Calculated properties

Crystal & Space group & Case & Method & Remark & Calculated band gap [eV] & experiment \\
\hline
monoclinic HfS3 (hafnium trisulfide) & P21/m, monoclinic & under uniaxial strain of +4.5% in the [010] direction, other dimensions fixed & rVV10 & - & 1.3 & unstrained HfS3 (P21/m): band gap 1.95 eV \\
BaCaF4 & Cmcm & - & PBEsol & - & 6.0 & - \\
trigonal Te4As3PI4 & P3m1, trigonal & under uniaxial strain of +2.4% in the [1-100] direction, other dimensions fixed & HLE17 & - & 1.1 & - \\
orthorhombic InAlPAs & Pmm2, orthorhombic & (010) biaxial strain, ε = -1.2% & PBEsol & - & 1.0 & - \\
tetragonal LaSc2InN4 & P4/mmm, tetragonal & - & LDA (VWN) & - & 0.0 & - \\
LaTiN2 & P4/mmm & - & PBEsol+DMFT & - & 0.0 & - \\
tetragonal Ba4BiTe2I & I4/mmm, tetragonal & - & PBE0+SOC & - & 1.2 & - \\
rhombohedral KScC2O6 & R-3, rhombohedral & - & HSE06 & - & 5.8 & - \\
A15 V3Sn & Pm-3n & -1.5% uniaxial strain along [110] & GAM & - & 0.0 & unstrained V3Sn (Pm-3n): band gap 0 eV (a metal, no gap) \\
4H hexagonal elemental silver & - & (0001) biaxial strain, ε = +1% & HSE06 & - & 0.0 & unstrained Ag (Fm-3m): band gap 0 eV (a metal, no gap) \\
rhombohedral CsLaTe2 & R3m, rhombohedral & - & r2SCAN+D3(BJ)-ATM & - & 2.1 & - \\
Ti2Sn3S7Se3 & P3m1 & -0.75% uniaxial strain along [11-20] & rVV10 & doubtful: the gap is so narrow that the bands may be crossed or inverted & 0.1 & - \\
rhombohedral Zn2ScAl3O8 & R-3m, rhombohedral & - & PBEsol & - & 3.6 & - \\
hexagonal WC & P-6m2 & -1.5% biaxial strain in the (11-20) plane & r²SCAN & - & 0.0 & unstrained WC (P-6m2): band gap 0 eV (a metal, no gap) \\
orthorhombic Si4CGe3 & Amm2, orthorhombic & at p = 6 GPa & r²SCAN & - & 0.0 & - \\
delta-gallium(II) selenide & - & +2% [1-100] uniaxial strain & r2SCAN0 & - & 2.5 & GaSe (P63mc): band gap 3.5 eV (film, 1 layer, 77 K, scanning tunnelling spectroscopy) \\
periclase (magnesia) & - & under +1.5% shear between [001] and [110] & DSH & - & 8.4 & unstrained MgO (Fm-3m): band gap 7.8 eV \\
trigonal In5AlP4As2 & P3m1, trigonal & at the lattice parameters of Ga5AlP4As2 & SCAN & - & 0.3 & - \\
hexagonal Ni3Al2Bi & P-6m2, hexagonal & - & HISS & - & 0.0 & - \\
orthorhombic AlTe (aluminum monotelluride) & Fmm2, orthorhombic & - & HSE12 & - & 1.7 & - \\
LaPtAs & I41md & - & HSE06 & - & 0.0 & - \\
RbCsZn2P2 & P-3m1 & - & r2SCANh+SOC & - & 1.3 & - \\
trigonal SrPbCd2O2S2 & P3m1, trigonal & at the lattice parameters of SrPbZn2O2S2 & HSE03 & - & 2.5 & - \\
tetragonal Mg2AlSn & I4/mmm, tetragonal & - & HISS+SOC & - & 0.0 & - \\